crystal & space group & case & theory & K_0 [GPa] & expt. \\
\hline
RbKCl2 & P4/mmm & 3 + 3 superlattice & DFT-PBE & 18 & K0.5Rb0.5Cl (alloy, rock salt, Fm-3m): bulk modulus 16.9 GPa (300 K, adiabatic, from single-crystal constants, resonance) \\
NbW2CrAsP & Pm & m/n superlattice, m = 2, n = 2 & PET-OMat-S (machine-learned potential) & 172 & - \\
FeCoPt4Ni2 intermetallic & Pmmm & m/n superlattice, m = 1, n = 1 & EAM (force field) & 218 & - \\
zinc blende aluminum arsenide & F-43m & - & DFT-PBEsol & 69 & bulk modulus 74 GPa (X-ray diffraction in a diamond anvil cell) \\
Hf2PtAl intermetallic & Pmmm & - & MACE-MPA-0 (machine-learned potential) & 140 & - \\
lanthanum lutetium tantalum oxide LaLuTa2O8 & P-1 & m/n superlattice, m = 2, n = 2 & SevenNet-0 (machine-learned potential) & 137 & - \\
K2SnGeSb2 & P3m1 & 2 + 2 superlattice & PET-OMAD-S (machine-learned potential) & 23 & - \\
Hf2Ti2CN & I-4m2 & m/n superlattice, m = 1, n = 1 & PET-OMAD-S (machine-learned potential) & 156 & - \\
hafnium titanium zirconium nitride HfTiZr2N4 & Pmm2 & m/n superlattice, m = 1, n = 1 & MACE-MPA-0 (machine-learned potential) & 247 & - \\
MgCd3Se2S2 & Cmm2 & m/n superlattice, m = 1, n = 1 & MACE-MPA-0 (machine-learned potential) & 46 & - \\
LaThAg4 intermetallic & P6/mmm & m/n superlattice, m = 1, n = 1 & DFT-PBEsol & 74 & - \\
CuAu-ordered Ga2SbAs & - & m/n superlattice, m = 1, n = 1 & revPBE & 49 & - \\
CdMg3Se2S2 & Pm & m/n superlattice, m = 2, n = 2 & PET-MAD-S 1.6+D3(BJ) (machine-learned potential) & 55 & - \\
cesium tin phosphide CsSnP & P6_3mc & - & PET-OMAD-S (machine-learned potential) & 31 & - \\
Be4CuCd & F-43m & - & SevenNet-0 (machine-learned potential) & 136 & - \\
AlGaNP & Pc & 2 + 2 superlattice & PET-MAD-S 1.6 (machine-learned potential) & 114 & - \\